Computed values

When Ga2Ti6C (space group P4/mmm) (-1% uniaxial strain along [001]) is calculated with PET-MAD-S 1.6 (machine-learned potential), the lowest Γ-point phonon frequency excluding acoustic modes (imaginary reported as negative) is 128.5 cm-1.
When Ti3C2 (space group P-3m1) (on the lattice of Zr3C2) is calculated with vdW-DF3-opt2 (remark: doubtful: a control may not isolate what it is meant to, or may not be quite as described), the D(E) averaged from about 0.2 eV below to about 0.2 eV above EF is 0.688 states/eV per atom.
When ordered Na1.5Li0.5SrSe2 (space group Cm) is calculated with DFT-r2SCAN, the electron effective mass m* is 0.25 m0.
When LuSc3O6 (space group P3m1) is calculated with DFT (LDA), the electron effective mass m* is 1.06 m0.
When ordered CaCd0.5Zn0.5Se2 (space group R3m) is calculated with PET-MAD-S 1.6 (machine-learned potential), the formation energy per atom is -1.33 eV per atom.
When GaAuLaSr (space group F-43m) is calculated with DFT (LDA), the cell volume per atom is 25.5 Å³/atom.
When C40 VSi2 is calculated with SOGGA, the cell volume per atom is 12.3 Å³/atom. Experimentally, VSi2 (P6222) has a volume of 12.82 Å³/atom (diffraction).
When ordered CrSe1.25S0.75 (space group Cm) is calculated with rVV10+U, the harmonic mean of the directional hole effective masses is 2.139 m0.
When CuCs4Br3 (space group Cmmm) is calculated with PET-MAD-S 1.6+D3(BJ) (machine-learned potential), the compression modulus is 11 GPa.
We ran PET-MAD-S 1.6 (machine-learned potential) on Mo2Nb3TaC3 (space group P3m1) and found that its G_VRH is 82.61 GPa, its aggregate Young's modulus Y (VRH) is 221.6 GPa, its C11 is 384.5 GPa, its C12 is 147.7 GPa, its C13 is 158.3 GPa and its C33 is 391.4 GPa.
We ran HSEsol on CuLi2PS4 (space group I-4) and found that its harmonic mean of the directional hole effective masses is 1.056 m0, its G_VRH is 20.79 GPa, its aggregate Young's modulus Y (VRH) is 54.62 GPa, its C11 is 70.33 GPa, its C12 is 32.69 GPa and its C13 is 42.60 GPa.
When CoCrLa2O6 (space group R-3) is calculated with DFT-r2SCAN, the ΔH_mix relative to LaCoO3 (R-3c) and LaCrO3 (R-3c) is 36.28 meV/atom.
When Ta3HfCN3 (space group Pm-3m) (on the lattice of HfZr3CN3) is calculated with DFT-HSE06, the D(E) averaged from about 0.2 eV below to about 0.2 eV above EF is 0.364 states/eV per atom.
We ran SOGGA on CsNO3 (space group Pmmn) (+2% biaxial strain in the (100) plane) and found that its ΔE vs. the undeformed cell is 1.403 meV/atom and its mean in-plane stress σ∥ (positive = tensile) is 0.839 GPa.
We ran DFT-r2SCAN on Ga2AgLiTe4 (space group I-4) (+3.6% uniaxial strain along [110]) and found that its cell volume per atom is 30.7 Å³/atom.
We ran DFT-r2SCAN on Na4HCl2Br (space group P2/m) and found that its harmonic mean of the directional hole effective masses is 2.100 m0.
When rhombohedral TaBiBa2O6 (at 20 GPa) is calculated with DSH, the computed smallest valence-to-conduction band gap at the same k-point is 3.812 eV. In experiments on TaBiBa2O6 (R-3), the band gap is 3.2 eV (film, 40 nm, optical absorption).
When BiInTe2 (space group R3m) is calculated with DFT (LDA), the lowest Γ-point phonon frequency excluding acoustic modes (imaginary reported as negative) is 45.81 cm-1.
When Ni3Nb (space group Pm-3n) is calculated with r2SCAN-L, the D(E) averaged from about 0.2 eV below to about 0.2 eV above EF is 0.938 states/eV per atom.
When AlZnPdRh (space group P4mm) (+1.5% uniaxial strain along [110]) is calculated with DFT-r2SCAN, the average transverse strain is -0.426 %.
We ran DFT-r2SCAN on InCuMg2 (space group Cmmm) and found that its cell volume per atom is 18.9 Å³/atom.
We ran PET-MAD-S 1.6 (machine-learned potential) on Al5Ge (space group Cmmm) and found that its formation energy per atom is 0.10 eV per atom.
We ran AM05 on Sc3Ti3Ru2Al4 (space group I4/mmm) (+4.5% shear strain between [100] and [001]) and found that its D(E) averaged from about 0.4 eV below to about 0.4 eV above EF is 0.798 states/eV per atom.
We ran MACE-MPA-0 (machine-learned potential) on AlNi6Hf (space group P-6m2) and found that its formation energy per atom is -0.43 eV per atom.